Calculated properties

1. ReTaS₃Te (P3m1): DFT-LDA calculated energy band gap 0.00 eV
2. intermetallic SrAg₃Ga (I4mm): HSE06 hybrid DFT calculated energy band gap 0.00 eV
3. intermetallic Hf₂PdAg (Fm-3m): DFT-LDA calculated energy band gap 0.00 eV
4. Y₅LaN₆ (yttrium lanthanum nitride) (C2/m): HSE06 hybrid DFT calculated energy band gap 1.10 eV
5. SnKFI₂ (P2₁/m), biaxial ε∥ = +1.5%, (001) plane: MS-PBEl calculated energy band gap 2.74 eV
6. PbSn4Te5 (R-3m): r2SCAN meta-GGA calculated energy band gap 0.31 eV
7. HgCuNaSiSSe₃ (P1): MS2 calculated energy band gap 0.58 eV
8. CdGe₂I₆ (C2/m): LDA (VWN) calculated energy band gap 1.80 eV
9. MgCdZn2Te4 (I-42m): DD-RSH-CAM calculated energy band gap 2.46 eV
10. plumbous oxide (P6₃/mmc): r²SCAN+SOC calculated energy band gap 0.17 eV; vs expt.: PbO (phase not stated): band gap 2.8 eV
11. RbKAuAs (rubidium potassium gold arsenide) (Ama2): HSE06 hybrid DFT calculated energy band gap 1.59 eV
12. Cs2Y2S3Te (P3m1), -1.5% biaxial strain in the (0001) plane: rev-vdW-DF2 calculated energy band gap 0.74 eV
13. SrAl2Si2O8 (P-3), on the lattice of BaAl2Si2O8: AM05 calculated energy band gap 4.68 eV
14. chalcopyrite copper gallium ditelluride, +3% [110] uniaxial strain, lateral dimensions fixed: r²SCAN+SOC calculated energy band gap 0.40 eV; vs expt.: CuGaTe2 (I-42d): band gap 1.24 eV (300 K, p-type)
15. MnHgCl2 (C2/m), +2.4% biaxial strain in the (010) plane: TASK calculated energy band gap 2.66 eV
16. full-Heusler BiAuSr₂: r²SCAN0 calculated energy band gap 1.38 eV
17. Ga2CS (I-42d), on the lattice of Al2CS: OFR2 calculated energy band gap 1.71 eV
18. Rb₂LaBiSe₄ (rubidium lanthanum bismuth selenide) (P2/m): r²SCAN+D3(BJ)-ATM calculated energy band gap 2.10 eV
19. Hf3TiIn (Imm2), +3% uniaxial strain along [100], other dimensions held: TPSS calculated energy band gap 0.00 eV
20. Sc₆Ga₂C (scandium gallium carbide) (Fm-3m): HSE06 hybrid DFT calculated energy band gap 0.00 eV
21. ordered Cd₀.₇₅Hg₀.₂₅Se (R3m), at the lattice parameters of Cd₃HgS₄: r²SCAN0 calculated energy band gap 2.03 eV
22. TiGe2C3 (P63mc): DD-r²SCANH calculated energy band gap 1.63 eV
23. CuAl2-type NiZr₂: HISS+SOC calculated energy band gap 0.00 eV; vs expt.: band gap 0 eV (a metal, no gap)
24. intermetallic Ti₃Ru₅ (P-6m2), at the lattice parameters of Mo₃Ru₅: r2SCAN meta-GGA calculated energy band gap 0.00 eV